TaWGe<sub>2</sub>Si<sub>2</sub> in Amm2 was studied in DFT (PBE), where its volume equals 15.0 A^3/atom. orthorhombic dimolybdenum carbide (at 5 GPa) was studied in DFT (PBE), where its N(E) within ~0.4 eV of E<sub>F</sub> equals 0.578 states/eV per atom. Within HSE06@PBE, ordered Ga<sub>0.2</sub>Al<sub>0.8</sub>P in Cm is found to have a calculated lowest direct band-gap energy E<sub>dir</sub> of 2.818 eV. MnCoNiGe in F-43m was studied in rVV10, where its volume equals 12.3 A^3/atom. ordered LiTa<sub>0.5</sub>Nb<sub>0.5</sub>O<sub>3</sub> in R-3 was studied in DFT (PBE), where its hole effective mass m<sub>h</sub>* harmonically averaged over directions equals 1.775 m0, its Hill shear modulus equals 98.51 GPa, its Hill Young's modulus E<sub>H</sub> equals 240.4 GPa, its C<sub>11</sub> equals 264.5 GPa and its C<sub>12</sub> equals 50.39 GPa. Within DFT (LDA), ZnSn<sub>3</sub>O<sub>4</sub> in P4mm is found to have a m<sub>e</sub>* of 0.53 m0. Within DFT (r2SCAN), ordered Al<sub>0.5</sub>Ga<sub>0.5</sub>N in P3m1 is found to have a lowest q = 0 optical phonon frequency ν<sub>opt</sub> (minus sign if imaginary) of 191.3 cm⁻¹, a ⟨ε<sub>∞</sub>⟩ of 4.756, a n<sub>∞</sub> (orientational average) of 2.181 and a n<sub>e</sub> − n<sub>o</sub> of 0.032. As measured, Al0.5Ga0.5N (alloy, P63mc) has an electronic permittivity of 4.4 (film, in the basal plane, infrared ellipsometry). MoReS<sub>4</sub> in P-3m1 was studied in PBE+D3(BJ), where its volume equals 17.0 A^3/atom. Within DFT (PBE), LaNiLi in P-62m (-3.6% uniaxial strain along [0001], other dimensions held) is found to have a N(E) within ~0.2 eV of E<sub>F</sub> of 0.632 states/eV per atom, a ΔE vs. the undeformed cell of 7.218 meV per atom and a uniaxial normal stress (compression negative) of -2.973 GPa. ordered Ta<sub>0.5</sub>Nb<sub>0.5</sub>C in P-6 was studied in LAK, where its N(E) within ~0.4 eV of E<sub>F</sub> equals 0.404 states/eV per atom. Within PET-OMat-S (machine-learned potential), MnFeP<sub>2</sub> in Cm is found to have a Hill shear modulus of 101.0 GPa, a Hill Young's modulus E<sub>H</sub> of 250.5 GPa, a frequency of the highest optical mode at Γ in the computed cell of 421.3 cm⁻¹ and an energy relative to the Pmn21 ordering of -3.274 meV per atom. Rb<sub>2</sub>CrF<sub>6</sub> in Fm-3m (+2% biaxial strain in the (001) plane) was studied in DFT (PBE), where its volume equals 18.2 A^3/atom. In the lab, unstrained Rb2CrF6 (Fm-3m) shows a volume of 17.20 Å³/atom (diffraction). A nanosheet of ordered Hf<sub>0.5</sub>Zr<sub>0.5</sub>S<sub>2</sub> (+2.4% uniaxial strain along a shortest lattice vector) was studied in DFT (PBE), where its resulting in-plane strain in the transverse direction equals -0.462 %. Within LAK, GeSi<sub>2</sub>O<sub>6</sub> in C222 (+3% uniaxial strain along [010]) is found to have a calculated band gap of 4.97 eV. Within PET-MAD-S 1.6 (machine-learned potential), KBr<sub>2</sub>Cl in P4/mmm is found to have a C<sub>11</sub> of 20.14 GPa, a C<sub>12</sub> of 10.16 GPa, a C<sub>13</sub> of 0.87 GPa, a C<sub>33</sub> of 54.28 GPa and a C<sub>44</sub> of -2.00 GPa. Within SevenNet-0 (machine-learned potential), Ba<sub>2</sub>FeNbO<sub>6</sub> (BFN) in Amm2 (+0.8% biaxial strain in the (001) plane) is found to have a volume of 14.2 A^3/atom.